Computed values

Co1 Fe1 in Imma / GGA-PBE / density of states N(E) averaged over approximately EF ± 0.2 eV: 0.688 states/eV per atom / average electron speed at the Fermi level: 3.708 10⁵ m/s / spin polarization around the Fermi energy: -58.46 % / largest on-site spin moment: 2.667 μ_B [measured: Co1 Fe1 (Pm-3m): ordered moment 2.9 μB (for Fe)]
ZnSnN2 (zinc tin nitride) in R3m, -2% biaxial strain parallel to (0001) / GGA-PBEsol / computed energy gap: 0.00 eV
Mo1 Nb2 Si8 V1 in P4/mmm / LDA / mass per unit volume: 5.721 g/cm3 / mean distance to the closest neighbouring atom: 2.578 angstrom / cell length a: 3.188 angstrom / unit-cell parameter c: 15.92 angstrom / mean bond length between the Nb site and its 10 nearest neighbours: 2.660 angstrom
Cs1 F6 K1 Ni1 in F-43m / GGA-PBEsol / cell length a: 8.549 angstrom / mass per unit volume: 3.665 g/cm3 / mean distance to the closest neighbouring atom: 2.069 angstrom
Co1 Mn1 O5 Sr2 in P4/mmm, uniaxially strained by +2.4% along [001] / GGA-PBE / strain averaged over the two transverse directions: -0.501 %
monoclinic InGaO3 in C2/m / HSE06@PBE / computed energy gap: 3.38 eV [measured: band gap 3.3 eV (β-Ga2O3 type, approximate)]
SnSi4C3Ge2 in I-4m2 / GGA-PBEsol / formation enthalpy: 0.37 eV per atom
Au1 Zn3 in P-6m2 / WC (remark: without LO-TO splitting) / highest-frequency Γ mode without LO–TO splitting: 201 1/cm
Cu3TeS3Cl in R3m, +4.5% shear strain between [1-100] and [11-20] / mBJ / computed min. direct gap: 0.911 eV
Ca3 N1 P1 in Pm-3m / r²SCAN (remark: without LO-TO splitting) / highest-frequency Γ mode without LO–TO splitting: 395 1/cm
Cd3 S4 Zn1 in P-43m, +0.5% biaxial strain parallel to (001) / Stillinger-Weber (force field) / lowest Γ-point phonon frequency excluding acoustic modes (imaginary reported as negative): 129.7 1/cm
Br1 N1 Nb1 in Pmn21, uniaxially strained by +1.5% along [100] / r²SCAN / density of states N(E) averaged over approximately EF ± 0.2 eV: 0.429 states/eV per atom
B1 Cl2 K1 O3 Zn2 in R32, -1.6% biaxial strain parallel to (0001) / HSE06@PBE / computed energy gap: 5.65 eV [measured: unstrained B1 Cl2 K1 O3 Zn2 (R32): optical gap 6.39 eV (UV absorption)]
HfSi5C6 in P3m1 / GGA-PBE / computed energy gap: 1.01 eV
Ag7 Li1 O4 in C2/m / SevenNet-l3i5+D3(BJ) (machine-learned potential) (remark: doubtful: it relaxed to a cell whose proportions differ from the given one's by over 8%) / mean atomic volume: 17.2 Å³ per atom
Al4 Cd1 O7 in C2/c, uniaxially strained by +1.2% along [100] / GGA-PBEsol (remark: doubtful) / hole conductivity effective mass (directional harmonic mean): 1.470 m_0